{"compound": "sodium aluminum germanide NaAlGe", "space_group": "#129", "system": "(100) surface plane, 12.4 Å thick layer", "method": "PBEsol", "electron work function [eV]": 3.33}
{"compound": "AsIn4P2Sb", "space_group": "#25", "method": "r²SCAN+D3(BJ)-ATM", "incompressibility [GPa]": 60}
{"compound": "WGeSi", "space_group": "I4mm", "system": "(110) surface, 4.6 Å film", "method": "rev-vdW-DF2", "electron work function [eV]": 4.71}
{"compound": "Ga2SSe", "system": "2D slab", "method": "PBE", "remark": "doubtful: the cell and its end members may not have kept one structure", "E_mix (reference: GaSe and GaS sheets of the same type) [meV per atom]": 2.478}
{"compound": "zincblende cadmium telluride", "lab value": "volume = 34.01 Å³/atom (diffraction)", "method": "PBEsol", "volume per atom [Å³ per atom]": 34.2}
{"compound": "gold aluminum oxide AuAlO2", "space_group": "#166", "system": "(11-20) surface plane, 7.2 Å thick layer", "method": "PBEsol", "calculated minimum direct band gap [eV]": 0.672}
{"compound": "silver copper oxide AgCu3O2", "space_group": "#166", "system": "Ag_Cu× center, simulation box of 24 atoms", "method": "HSE06", "calculated max. energy gap near EF [eV]": 1.864, "calculated gap between the highest occupied and lowest unoccupied levels [eV]": 1.864}
{"compound": "SeTeZn2", "space_group": "#156", "system": "V_Zn× center (next to 1 Se and 3 Te), 36-atom simulation cell, with respect to the elemental phases", "method": "SevenNet-0 (machine-learned potential)", "formation energy E_f [eV]": 1.54}
{"compound": "tantalum niobium nitride Ta5NbN6", "space_group": "#189", "method": "PBEsol", "volume per atom [Å³ per atom]": 11.2}
{"compound": "S3Sb4Te3", "space_group": "#8", "method": "PBE+D3(BJ)", "conduction-band effective mass [m_e]": 0.26}
{"compound": "Ge3Si", "space_group": "#166", "system": "V_Ge× center (site 2 of 3), biaxially strained by +1% in the (0001) plane ({111} in cubic notation), cell of 32 atoms, germanium-rich conditions", "method": "PBE", "remark": "doubtful", "formation energy E_f [eV]": 2.17}
{"compound": "tungsten(VI) oxide", "space_group": "#129", "lab value": "volume = 13.83 Å³/atom (diffraction)", "method": "LDA", "volume per atom [Å³ per atom]": 13.6}
{"compound": "AsBi4ClTe4", "space_group": "#12", "method": "PBE+D3", "remark": "doubtful: it includes the strain energy of another functional's geometry", "enthalpy of formation [eV/atom]": -0.28}
{"compound": "monoclinic chromium(III) chloride", "system": "2D slab, 1-layer slab", "method": "vdW-DF", "valence band maximum below the vacuum level [eV]": 6.94}
{"compound": "cubic strontium fluoride (111) surface", "space_group": "#225", "system": "13.5 Å thick layer", "lab value": "surface energy = 0.356 J/m² (single crystal, (111) face, cleavage)", "method": "PBEsol", "remark": "doubtful: it includes the strain energy of another functional's geometry", "specific surface energy [J/m²]": 0.41}
{"compound": "Co-Pd compound Co3Pd2", "system": "slab cut parallel to the (001) plane, ~8 Å thick ({210} of the parent cubic lattice), outermost Pd replaced by Ni", "method": "WC", "electron work function [eV]": 4.57}
{"compound": "indium monosulfide", "space_group": "#194", "system": "2D slab, 2 ML", "method": "r2SCAN", "electron affinity χ [eV]": 4.51}
{"compound": "Cu2NiTi3S8", "space_group": "R-3m", "system": "Pd substituting for Cu, 1 in 4", "method": "PBE", "electronic DOS in a window of about ±0.4 eV centered on the Fermi energy [states/eV per atom]": 0.430, "spin polarization near the Fermi level [%]": -2.08, "total magnetic moment per cell [μB]": 1.044, "largest atomic spin magnetic moment [μB]": 0.875}
{"compound": "Al2AsP (100) surface", "space_group": "#115", "system": "13.9 Å thick layer", "method": "PBE", "calculated minimum direct band gap [eV]": 1.255}
{"compound": "thorium digermanide", "space_group": "#65", "method": "r2SCAN", "cell length a [angstrom]": 4.012, "unit-cell edge length b [angstrom]": 16.93, "lattice parameter c [angstrom]": 4.152}
{"compound": "Cd3Se2Te2Zn (010) surface", "space_group": "#8", "system": "8.9 Å thick layer", "method": "PBE", "valence band maximum below the vacuum level [eV]": 5.48}
{"compound": "SnGeSTe", "space_group": "R3m", "system": "(11-20) surface, 8.2 Å film", "method": "LDA", "electron affinity χ [eV]": 4.26}
{"compound": "Al3In3P2Sb4", "space_group": "#156", "system": "V_In× center (next to 3 P and 1 Sb), 36-atom simulation cell, with respect to the elemental phases", "method": "SevenNet-l3i5 (machine-learned potential)", "formation energy E_f [eV]": 2.27}
{"compound": "MoS2Se2W", "space_group": "#6", "method": "PBE+D3(BJ)", "average interlayer distance d [angstrom]": 6.182}
{"compound": "2H-tungsten disulfide", "space_group": "#194", "system": "2D slab, 1-layer slab", "lab value": "WS2 (R3m): electron affinity = 3.62 eV (film, 1 layer, inverse photoemission with UPS)", "method": "rev-vdW-DF2", "electron affinity χ [eV]": 4.04}
{"compound": "VPBr", "space_group": "P63mc", "method": "PBE+D3(BJ)", "net spin moment [μ_B/atom]": 0.15}
{"compound": "wurtzite cadmium sulphide (11-20) surface", "system": "6.3 Å thick layer", "lab value": "CdS (P63mc): electron affinity = 4.5 eV (approximate value)", "method": "PBE", "electron affinity χ [eV]": 4.09}
{"compound": "magnesium zinc oxide MgZnO2", "space_group": "#156", "method": "PBEsol", "cell length a [angstrom]": 3.261, "lattice parameter c [angstrom]": 10.28, "ρ [g/cm³]": 4.268, "average nearest-neighbor distance [angstrom]": 1.972, "separation of the closest pair of atoms [angstrom]": 1.962}
{"compound": "S7SeW4", "space_group": "#156", "system": "As_Se center, 1 of 4 replaced", "method": "rev-vdW-DF2", "remark": "doubtful: it includes the strain energy of another functional's geometry", "substitution energy E_sub [eV]": 1.59}
{"compound": "AlBN2 (010) surface", "space_group": "#26", "system": "10.0 Å thick layer", "method": "PBE", "electron affinity χ [eV]": 3.13}
{"compound": "α′-Ag3In", "space_group": "Pm-3m", "system": "(111) surface, 7.2 Å film", "method": "PBEsol", "electron work function [eV]": 4.51}
{"compound": "copper gallium sulfide (11-20) surface", "space_group": "#156", "system": "7.6 Å thick layer", "method": "PBE", "average nearest-neighbor distance [angstrom]": 2.258, "film thickness t from the outermost nuclear positions [angstrom]": 6.520, "separation of the closest pair of atoms [angstrom]": 2.172}